compound; space group; system; expt.; theory; remark; result
As₄SeS; #7; -; -; GGA-PBEsol; -; volume 21.0 Å³/atom
Fe3PtNi8; Pmmm; -; -; GGA-PBEsol; -; "lattice constant a 3.544 Å; lattice constant b 3.546 Å; lattice constant c 10.56 Å; density 10.41 g/cm³; mean distance to the nearest neighbour 2.469 Å"
Ti₂N₂O; #36; -; -; RPBE; -; formation energy -1.72 eV/atom
Li2TaNbO6; P4/m; at 1.5 GPa; -; GGA-PBE; -; change in volume -1.012 %
RuCo₃NiSi₁₀; #44; -; -; r²SCAN; -; "lattice constant a 3.777 Å; lattice constant b 5.445 Å; lattice constant c 19.02 Å; density 5.241 g/cm³; mean distance to the nearest neighbour 2.305 Å; shortest distance from Co to its first shell of neighbours 2.288 Å"
Ge₃Si₃N₈; #146; -; -; GGA-PBE; -; mean electron effective mass 0.35 m_e
SnSi₃O₈; #156; -; -; LDA; doubtful; hole mass (harmonic mean over directions) 2.132 m_e
BAlN₂; #187; -; -; GGA-PBE; -; mean electron effective mass 0.55 m_e
LuIn2Ga; P4/mmm; +0.8% uniaxial strain along [100]; -; RPBE; doubtful; energy relative to the unstrained cell 0.322 meV/atom
Ni₃Fe; #166; +1.5% biaxial strain parallel to (0001); unstrained Ni3Fe (Pm-3m): saturation moment per atom = 1.183 μB (magnetic induction); GGA-PBE; -; net magnetic moment 1.10 μB/atom
CdHg2Zn2S5; Imm2; +1.5% biaxial strain in the (010) plane, other dimensions held; -; PET-MAD-S 1.6 (machine-learned potential); -; "energy relative to the unstrained cell 4.339 meV/atom; mean in-plane stress, positive in tension 1.928 GPa"
AlB2-type HfB₂; #191; -; -; PET-OMAD-S (machine-learned potential); without LO-TO splitting; highest zone-center phonon frequency 762 cm-1
Cd₂ZnF₆; #71; -; -; GGA-PBE; -; mean electron effective mass 0.38 m_e
Ga₂AlSb₃; #12; +1% biaxial strain parallel to (001); -; r²SCAN; -; "density of states within about 0.2 eV of the Fermi level 0.330 states/eV per atom; energy relative to the unstrained cell 1.682 meV/atom; mean in-plane stress, positive in tension 1.163 GPa"
BiSbSe3; R3m; at 4 GPa; -; r²SCAN; -; change in volume -7.587 %
Ag₅CuSb₂; #6; -; -; LAK; -; density of states within about 0.2 eV of the Fermi level 0.157 states/eV per atom